DFT results

## Bi2STeI2, sheet
r²SCAN results
remark: doubtful
ionization energy: 6.4 eV

## silver fluoride AgF in P63/mmc, (10-10) face, 10.6 Å thick
HSE06 results
ionization energy: 6.2 eV

## ordered Ga0.6Al0.4P0.8Sb0.2 in Imm2, (010) face, 4.0 Å thick
HISS results
ionization energy: 5.3 eV

## potassium iridium sulfide KIrS2 in R3m, (11-20) face, 12.9 Å thick
PBEsol results
ionization energy: 3.4 eV

## SrTiO3 in R-3, (10-11) surface, 13.3 Å film
PBEsol results
ionization energy: 4.9 eV
measured: SrTiO3 (cubic perovskite, Pm-3m): ionisation energy 7.5 eV ((001) face, photoelectron spectroscopy)

## HgGa2Po4 in I-42m, (101) surface, 16.5 Å film
PBEsol results
ionization energy: 4.6 eV

## PbCN2 in Pnma, sheet, 2 layers thick
r2SCAN+rVV10 results
ionization energy: 4.7 eV

## GeS in R3m, (11-20) face, 9.4 Å thick
PBEsol results
ionization energy: 4.7 eV
measured: GeS (orthorhombic (GeS-type, Pnma)): ionisation energy 5.7 eV (photoemission)